Calculated properties

[PBEsol+DMFT] tetragonal LaTiAl₂O₆ [No. 123]: largest lasting moment of a d shell in the paramagnet = 0.985 μB, largest instantaneous moment of a d shell = 1.272 μB
[SevenNet-l3i5 (machine-learned potential)] Ti2WCo6Ni3 [R3m]: formation energy = -0.3 eV/atom
[HSE06 hybrid DFT] antiperovskite Ca3SnO [Pm-3m]: volume = 23 Å³/atom [lab value: volume = 22.59 Å³/atom (diffraction)]
[r2SCAN meta-GGA] Ba2CaRu3O9 [R-3m]: theoretical band gap = 0.0 eV
[PET-MAD-S 1.6 (machine-learned potential)] rhombohedral In₅Ga₃Sb₄As₄ [No. 160]: shear modulus (Hill average) = 25.11 GPa, Young's modulus (Hill average) = 64.43 GPa, elastic constant C11 = 84.26 GPa, elastic constant C12 = 31.18 GPa, elastic constant C13 = 28.64 GPa, elastic constant C33 = 101.4 GPa
[r2SCAN meta-GGA] cubic Mn₄Ru₈SbAs₃ [No. 221]: magnetic moment = 1.0 μB/atom
[DFT-LDA] monoclinic CoSbS₃ [No. 12] (remark: doubtful: it includes the strain energy of another functional's geometry): formation energy = -0.4 eV/atom
[r2SCAN+D3(BJ)+SOC] monoclinic C₅H₃Cl₂HgI₂P [No. 15]: hole mass (harmonic mean over directions) = 0.960 m_e